Computed values

Within HSE12s, the (100) face of Al5NP3As in #44 (3.8 Å thin film) is found to have a calculated E_gap of 1.94 eV.
Within PBEsol, Cu2In2TeS3 in #5 (remark: doubtful: the gap is so narrow that the bands may be crossed or inverted) is found to have a calculated E_gap of 0.05 eV.
The (100) face of SrCo2N2 in #140 (6.0 Å thin film) was studied in HSE06, where its calculated E_gap equals 0.68 eV.
Within HSE06+D3(BJ), a free-standing 2D crystal of CuAsO2 in #2 (2-layer slab) is found to have a calculated E_gap of 2.70 eV.
The (100) surface of Ag2Zn8Ga in C2/m (6.7 Å film) was studied in N12, where its calculated E_gap equals 0.00 eV.
Within r2SCAN, HgZn2S3 in R3m is found to have a calculated E_gap of 1.13 eV.
The (001) face of ZrVSe4 in #4 (13.1 Å thin film) was studied in HSEsol, where its calculated E_gap equals 0.00 eV.
Within mTASK, Cs2HfBr2Cl3I in #42 is found to have a calculated E_gap of 4.09 eV.
The (0001) face of AgCu2 in #151 (13.0 Å thin film) was studied in HSE06, where its calculated E_gap equals 0.00 eV.
Within r2SCAN, the (11-20) face of Hf2NiCu3Al2 in #156 (10.4 Å thin film) is found to have a calculated E_gap of 0.00 eV.
NbSn3S8 in #12 was studied in BEEF-vdW, where its calculated E_gap equals 0.00 eV.
Sc3Zn2In in #123 was studied in HSE06, where its calculated E_gap equals 0.00 eV.
The (100) face of AcOBr in #129 (8.5 Å thin film) was studied in HSE06, where its calculated E_gap equals 4.89 eV.
The (100) face of MgZn2S2Te in #44 (6.0 Å thin film) was studied in LDA, where its calculated E_gap equals 1.76 eV.
Within r2SCAN, the (100) face of SrScPd2Al in #119 (6.4 Å thin film) is found to have a calculated E_gap of 0.00 eV.
Within HISS, the (100) surface of Mg2Sn2GeO8 in C2/m (10.0 Å film) is found to have a calculated E_gap of 5.40 eV.
Within HSE06, the (110) face of MnGe4Se5 in #79 (12.3 Å thin film) is found to have a calculated E_gap of 1.16 eV.
Within PBEsol, MgAu7Al2 in #139 is found to have a calculated E_gap of 0.00 eV.
CaCdO2 in P4/mmm was studied in r2SCAN, where its calculated E_gap equals 0.00 eV. When Cd0.5Ca0.5O (alloy, Fm-3m) is measured, the optical gap is 2.83 eV.
Ag5AuIn4Sb4 in #2 was studied in PBEsol, where its calculated E_gap equals 0.00 eV.
The (110) face of InAlAsSb in #31 (11.2 Å thin film) was studied in HSE06, where its calculated E_gap equals 1.63 eV.
The (100) face of SrAgZnSi2 in #119 (8.5 Å thin film) was studied in HSE06, where its calculated E_gap equals 0.00 eV.
The (0001) face of CoNi2Al2 in #166 (9.7 Å thin film) was studied in PBEsol+DMFT, where its calculated E_gap equals 0.00 eV.
The (110) face of CuBO2 in #122 (15.2 Å thin film) was studied in PBEsol, where its calculated E_gap equals 0.94 eV.
rock-salt SrO in #225 was studied in r2SCAN+rVV10, where its calculated E_gap equals 3.70 eV. Measurements on it find a band gap of 5.8 eV.
Within HSE12, CaV2O6 in C2/c is found to have a calculated E_gap of 5.32 eV.
The (110) face of YAg2In in #225 (4.9 Å thin film) was studied in r2SCAN, where its calculated E_gap equals 0.00 eV.
Within PBEsol, the (001) face of Bi5Se8 in #216 (17.9 Å thin film) is found to have a calculated E_gap of 0.00 eV.
Within HSE06, the (010) face of In2Ga2BAs5 in #8 (5.9 Å thin film) is found to have a calculated E_gap of 0.67 eV.
Within HSE06, the (11-20) face of Ti4InC2P in #187 (6.2 Å thin film) is found to have a calculated E_gap of 0.00 eV.
K3HSe2O8 in #12 was studied in PBEsol, where its calculated E_gap equals 3.79 eV.
The (100) face of TiAl3N4 in #139 (6.2 Å thin film) was studied in HSE06, where its calculated E_gap equals 0.00 eV.